{"compound": "LuVO3 perovskite", "method": "r2SCAN", "average volume per atom [Å³ per atom]": 10.9}
{"compound": "monoclinic Sc6O3N2", "space_group": "C2/m", "method": "r2SCAN", "average volume per atom [Å³ per atom]": 12.3}
{"compound": "V6Au", "space_group": "R-3", "method": "PBEsol", "average volume per atom [Å³ per atom]": 13.5}
{"compound": "orthorhombic Hf2Zn2Ga", "space_group": "Cmmm", "method": "r2SCAN+SOC", "average volume per atom [Å³ per atom]": 17.0}
{"compound": "LiAuC2", "space_group": "P-6m2", "method": "PET-OMat-S (machine-learned potential)", "average volume per atom [Å³ per atom]": 16.9}
{"compound": "tetragonal LuOBiS2", "space_group": "P4/nmm", "method": "r2SCAN+D3(BJ)", "average volume per atom [Å³ per atom]": 20.8}
{"compound": "monoclinic lithium gallium sulfide (LiGaS2)", "space_group": "Cm", "method": "HSE06", "average volume per atom [Å³ per atom]": 17.8, "experiment": "LiGaS2 (Pna21): volume = 19.90 Å³/atom (diffraction)"}
{"compound": "triclinic scandium thiophosphate (ScPS4)", "space_group": "P-1", "method": "PET-OMAD-S+D3(BJ) (machine-learned potential)", "average volume per atom [Å³ per atom]": 19.8}
{"compound": "monoclinic Zr4AsSe3S2", "space_group": "C2/m", "method": "PBEsol", "average volume per atom [Å³ per atom]": 22.0}
{"compound": "rhombohedral B4PAsSb2", "space_group": "R3m", "method": "PBEsol", "average volume per atom [Å³ per atom]": 15.2}
{"compound": "BiIn3Se6", "space_group": "P21/m", "method": "MACE-MPA-0+D3(BJ) (machine-learned potential)", "average volume per atom [Å³ per atom]": 26.6}
{"compound": "cubic HgTl", "space_group": "Pm-3m", "method": "vdW-DF", "average volume per atom [Å³ per atom]": 31.2, "experiment": "volume = 25.64 Å³/atom (diffraction)"}